With r²SCAN, we obtain for α-LiZnPO₄ (on the r2SCAN+D4 structure) (remark: of the electrons alone, at long wavelengths) a RI of 1.61 and a double refraction of 0.0112.
With HSE06, we obtain for rock-salt LaP an a of 6.054 angstrom. As measured, it has a = 6.01 Å (rock-salt).
Calculations on tetragonal zircon BiVO₄ [I4₁/amd, no. 141] with r2SCAN0 yield a single-crystal elastic constant C33 of 313 GPa, a single-crystal elastic constant C44 of 41.3 GPa and a single-crystal elastic constant C66 of 10.1 GPa.
Calculations on Al1 Au2 Hf1 [Fm3̄m, no. 225] with r²SCAN yield a heat of formation of -0.54 eV/atom.
Calculations on Bi4 Cs1 Te6 [C2/m, no. 12] with PBE yield a volume of 38.7 Å³/atom. In the lab, it shows a volume of 36.49 Å³/atom (293 K, diffraction).
Calculations on 211 MAX phase Ta₂AlC with RPBE yield a compression modulus of 188 GPa. Experimentally, it has a bulk modulus of 251 GPa (by compression in a diamond-anvil cell).
Calculations on wurtzite AlN [P63mc] with HSEsol yield a highest vibrational frequency at Γ including longitudinal-transverse optical splitting of 940 cm⁻¹. In the lab, it shows a zone-centre LO phonon of 888 cm⁻¹ (wurtzite, A1, zero-pressure intercept of linear pressure fit, Raman scattering).
With RPBE, we obtain for chalcopyrite CuGaSe₂ [I4̄2d, no. 122] a heat of formation of -0.44 eV/atom. Experiment gives it a formation enthalpy of -316.6 kJ/mol.
Calculations on Sr2Si5N8 [Pmn21] with vdW-DF-cx yield a volume of 12.2 Å³/atom.
Calculations on Ga1 N1 with OFR2 yield a G (polycrystalline average) of 106 GPa, a polycrystalline elastic modulus E of 268 GPa, a ν_iso of 0.261, a single-crystal elastic constant C11 of 342 GPa, a single-crystal elastic constant C12 of 128 GPa and a single-crystal elastic constant C13 of 90.5 GPa. In experiments on it, the shear modulus is 123 GPa (isotropic average of measured elastic constants), the Young's modulus is 308 GPa (single crystal), the Poisson's ratio is 0.183 (298 K), the C11 is 390 GPa (single crystal, 300 K), the C12 is 145 GPa (wurtzite) and the C13 is 106 GPa (wurtzite, single crystal, bulk).
Calculations on Au3 Ho1 [Pmmn, no. 59] with PBEsol yield an a of 4.953 angstrom, a unit cell dimension b of 6.003 angstrom and a lattice constant c of 5.077 angstrom. When it is measured, a = 4.966, b = 6.06, c = 5.086 Å (diffraction, on the paper's own axes).
With revPBE+D3, we obtain for beta-Ti₃Au a volume of 15.6 Å³/atom. In the lab, Ti3Au (Pm-3n) shows a volume of 16.54 Å³/atom (diffraction).
Calculations on H9 K2 Re1 [P6̄2m, no. 189] (on the r2SCAN structure) with HLE17 yield a computed minimum direct energy gap of 6.29 eV.
Calculations on chalcopyrite ZnSnP₂ with BEEF-vdW yield a computed minimum direct energy gap of 0.70 eV. Experimentally, ZnSnP2 (I-42d) has a band gap of 1.45 eV (chalcopyrite).
Calculations on Cs2 Pd1 Se8 [I4₁/acd, no. 142] with revPBE yield an a of 15.884 angstrom and a lattice constant c of 14.247 angstrom.
Calculations on T′-Nd₂CuO₄ with r2SCANh (remark: without LO-TO splitting) yield a highest-frequency Γ mode without LO–TO splitting of 522 cm⁻¹. When it is measured, the highest zone-centre phonon is 510 cm⁻¹ (single crystal, 300 K, infrared reflectance).